Calculated properties

formula, space group, observed, theory, average volume per atom [Å^3/atom]
NiMnSbO6, P4_2nm, -, DFT (r2SCAN), 10.1
Li2ZrP2, P-3m1, -, r2SCAN+rVV10, 16.9
post-perovskite MgGeO3, Cmcm, "MgGeO3 (C2/c): volume 10.88 Å³/atom (293 K, diffraction)", DFT (r2SCAN), 9.1
FePO4·H2O, C2/c, -, r2SCAN+U, 9.8
Cs2MgAs2, Ibam, -, r2SCAN+rVV10, 41.5
CaFe2Co2B4, P-4, -, DFT (r2SCAN), 10.3
Eu2CdBi2, Cmc21, -, r2SCAN+rVV10, 32.4
rock-salt rubidium fluoride, -, volume 22.43 Å³/atom (diffraction), hybrid DFT (HSE06), 23.0
SrCa3MnO5, P2_1/m, -, r2SCAN+U, 13.8
Cs2Li2TiO4, P-1, -, DFT (r2SCAN), 17.1
Ba4AgCu2InO8, I4/mmm, -, DFT (r2SCAN), 16.5
BeSiO3, Ibca, -, hybrid DFT (HSE06), 10.8
TaZn2 Laves phase, -, -, DFT (r2SCAN), 14.5
Ag5AsS4, Cmc21, -, DFT (PBE), 22.2
Ba2Pb5Bi, I4/mmm, -, DFT (r2SCAN), 33.6
Cs3ReO5, Cmcm, -, DFT (r2SCAN), 21.7